SiSn in P4̄m2, No. 115 / GFN1-xTB (tight binding) / average volume per atom: 27.0 Å³ per atom
NaAlS₂ in C2/c, No. 15 / DFT (LDA) (remark: doubtful: it relaxed to a cell whose proportions differ from the given one's by over 8%) / average volume per atom: 19.9 Å³ per atom
AgNCO in Cmcm, No. 63, ε_biax = +1% in the (100) plane / DFT (LDA) (remark: doubtful: it relaxed to a cell whose proportions differ from the given one's by over 8%) / average volume per atom: 13.0 Å³ per atom
Li₂ZnGeTe₄ in I4̄, No. 82 / PET-OMat-S (machine-learned potential) / average volume per atom: 30.7 Å³ per atom
CdZn₂S₂Se in Imm2, No. 44 / optB88-vdW / average volume per atom: 23.2 Å³ per atom
Te₄AsP₃I₄ in P3m1, No. 156 / r2SCAN+D3(BJ) / average volume per atom: 30.3 Å³ per atom
W2PtPd3 in Pmm2 / DFT-r2SCAN / average volume per atom: 14.9 Å³ per atom
Cu2CdSnTeS3 in Cm / DFT-PBEsol / average volume per atom: 22.6 Å³ per atom
SrCaO2 in P4/mmm, at 4 GPa / r2SCAN-L / average volume per atom: 15.0 Å³ per atom
Cd₂AsI in I4̄2d, No. 122 / DFT-r2SCAN / average volume per atom: 34.0 Å³ per atom
dicobalt silicide (Co₂Si) in P6̄2m, No. 189 / DFT-PBEsol / average volume per atom: 10.9 Å³ per atom; vs expt.: Co2Si (Pnma): volume = 10.89 Å³/atom (diffraction)
sodium selenoantimonate (Na₃SbSe₄) in I4̄2m, No. 121 / DFT-r2SCAN / average volume per atom: 32.8 Å³ per atom; vs expt.: Na3SbSe4 (I-43m): volume = 26.38 Å³/atom (diffraction)
Co₃Ir₃Ni₂Si₄ in I4̄2m, No. 121 / DFT-HSE06 / average volume per atom: 13.0 Å³ per atom
MgZnS₂ in P3m1, No. 156 / DFT-r2SCAN / average volume per atom: 21.1 Å³ per atom
Cu₂HgGeS₂Te₂ in C2, No. 5, ε_biax = +1% in the (010) plane / DFT (LDA) / average volume per atom: 22.9 Å³ per atom
tin telluride (SnTe) in P6₃/mmc, No. 194 / DFT (LDA) / average volume per atom: 31.1 Å³ per atom; vs expt.: SnTe (Fm-3m): volume = 31.55 Å³/atom (diffraction)